α-SnSe [Pnma] was studied in r2SCAN+rVV10, where its computed Eg^dir equals 1.13 eV. When it is measured, the smallest direct gap is 1.3 eV. In4HfSe8 [R3m] was studied in HSE06 hybrid DFT, where its computed Eg^dir equals 1.08 eV and its computed band-gap energy (incl. SOC) equals 0.94 eV. cubic MoF6 [Im-3m] was studied in HSE06+D3, where its computed Eg^dir equals 6.36 eV, its computed band-gap energy (incl. SOC) equals 6.22 eV, its density ρ equals 2.71 g cm⁻³ and its energy above the convex hull of competing phases equals 24 meV per atom. When MoF6 (Im-3m) is measured, the density is 2.88 g/cm³ (body-centred cubic, 278 K). Within r2SCAN+rVV10, Ba2CdSb2 [Cmc21] is found to have a computed Eg^dir of 0.80 eV. Within HSE06 hybrid DFT, BaIn2Te2Se2 [F222] is found to have a computed Eg^dir of 2.61 eV. Within HSE06 hybrid DFT, beta-SnS [Cmcm] is found to have a computed Eg^dir of 1.11 eV and a computed band-gap energy (incl. SOC) of 0.57 eV. Experimentally, SnS (orthorhombic, Pnma) has a smallest direct gap of 1.3 eV and a band gap of 1.09 eV (300 K, direct). Pb2WO5 [C2/m] was studied in HSE06 hybrid DFT, where its computed Eg^dir equals 4.24 eV. When Pb2WO5 (C2/c) is measured, the band gap is 3.4 eV (powder, UV/Vis reflectance edge). Cr2O3 [R-3c] was studied in r2SCAN+U, where its computed Eg^dir equals 3.10 eV. In the lab, Cr2O3 (corundum, R-3c) shows a smallest direct gap of 3.2 eV (film, 300 K, UV-Vis-IR absorption). Zn2GaO2N [Cmc21] was studied in HSE06 hybrid DFT, where its computed Eg^dir equals 2.64 eV. MnVO3-II was studied in HSE06 hybrid DFT, where its computed Eg^dir equals 1.95 eV, its density ρ equals 5.16 g cm⁻³ and its energy above the convex hull of competing phases equals 76 meV per atom. diamond-cubic Ge [Fd-3m] was studied in HSEsol, where its computed Eg^dir equals 0.91 eV, its computed band-gap energy (incl. SOC) equals 0.67 eV, its density ρ equals 5.40 g cm⁻³ and its energy above the convex hull of competing phases equals 0 meV per atom. Measurements on it find a density of 5.33 g/cm³ (cubic, 298 K). Within HSE06 hybrid DFT, clinopyroxene ZnSiO3 is found to have a computed Eg^dir of 5.71 eV.